{"formula": "Nb2MoN3", "sg": "P-3m1, trigonal", "xc": "GGA-PBEsol", "electronic density of states near the Fermi level (within about 0.2 eV) [states/eV per atom]": 0.531}
{"formula": "BaEuNi4P4", "sg": "C2/m, monoclinic", "case": "+2.4% biaxial strain in the (100) plane, other dimensions held", "xc": "GGA-PBEsol", "nearest-neighbor distance averaged over all atoms [Å]": 2.430, "minimum first-shell distance around P [Å]": 2.210, "maximum distance from P to its first-shell neighbors [Å]": 2.309}
{"formula": "calcite-type VBO3", "xc": "PBE+U", "V/N [Å^3/atom]": 9.4, "observed": "volume 8.64 Å³/atom (diffraction)"}
{"formula": "CaPbHf2O6", "sg": "P4/mmm, tetragonal", "xc": "SevenNet-0 (machine-learned potential)", "E_form [eV atom⁻¹]": -2.94}
{"formula": "HfZr2O6", "sg": "P-3m1, trigonal", "xc": "GGA-PBE", "electron effective mass m* [m_e]": 0.91}
{"formula": "NbSiC2", "sg": "P-4m2", "xc": "GGA-PBE", "remark": "without LO-TO splitting", "highest-frequency Γ mode without LO–TO splitting [cm^-1]": 678}
{"formula": "MgNiSc4O8", "sg": "F-43m, cubic", "xc": "PET-OMat-S (machine-learned potential)", "remark": "without LO-TO splitting", "highest-frequency Γ mode without LO–TO splitting [cm^-1]": 605}
{"formula": "ordered Sc0.5In0.5N", "sg": "R-3m, rhombohedral", "case": "-3% uniaxial strain along [0001]", "xc": "MACE-MPA-0 (machine-learned potential)", "V/N [Å^3/atom]": 11.9}